DFT results

When W4SeTe7 [P3m1] (-3% uniaxial strain along [1-100], other dimensions held) is calculated with rev-vdW-DF2 (remark: doubtful), the directionally averaged hole effective mass (harmonic mean) is 0.629 m_0 and the strain energy is 10.67 meV/atom. When PtRbCsI6 [F-43m, no. 216] (-1.6% equibiaxial strain in (111)) is calculated with AM05 (remark: doubtful), the directionally averaged hole effective mass (harmonic mean) is 0.851 m_0. We ran r²SCAN on Li3SbTe4 [Amm2, no. 38] (remark: doubtful: it includes the strain energy of another functional's geometry) and found that its total-energy difference E − E(ordered I-42m) is 35.91 meV/atom. When Hg2Zn2S2TeSe [Pm, no. 6] (-1% equibiaxial strain in (001)) is calculated with Stillinger-Weber (force field), the mean atomic volume is 25.1 Å³/atom. We ran DFT-LDA on Cs2Ge2Cl3Br3 [Cm, no. 8] and found that its lowest zone-center optical phonon frequency (negative if imaginary) is 35.68 cm-1. We ran GGA-PBE on beta-silicon nitride [P63/m, no. 176] (P63/m starting geometry) and found that its average high-frequency dielectric constant is 4.247. In experiments on Si3N4 (P63/m), the electronic permittivity is 4. We ran DFT-LDA on Bi2SbSe3 [P3m1, no. 156] (+2% equibiaxial strain in (0001)) and found that its mean atomic volume is 28.1 Å³/atom. We ran GW (G₀W₀@PBE) on 2H-SiC [P63mc] and found that its calculated energy gap is 3.13 eV. Experiment gives SiC (P63mc) a band gap of 3.2 eV (2H). We ran GGA-PBE on LiCoF4 [P21/c] (spins alternating (001) planes) and found that its unit-cell edge length a is 5.515 Å, its unit cell dimension b is 4.739 Å, its unit-cell edge length c is 5.653 Å, its ρ_calc is 3.515 g cm⁻³ and its average nearest-neighbour interatomic distance is 1.925 Å. In the lab, LiCoF4 (P21/c) shows a = 5.435, b = 4.653, c = 5.539 Å (170 K, neutron powder diffraction, on the paper's own axes). When GeSi2N4 [Imma, no. 74] (-0.8% equibiaxial strain in (001)) is calculated with SevenNet-l3i5 (machine-learned potential), the strain energy is 1.912 meV/atom and the avg. in-plane stress (+ = tension) is -4.259 GPa. When SnMg2GeN4 [Pc, no. 7] (uniaxially strained by -2% along [001]) is calculated with GGA-PBEsol, the maximum first-shell bond length around magnesium is 2.105 Å and the average transverse strain is 0.582 %. When SnPbSSe [P4/mmm, no. 123] (uniaxially strained by +2% along [110], zero transverse strain) is calculated with GGA-PBE (remark: without LO-TO splitting), the ω_max(Γ) is 101 cm-1.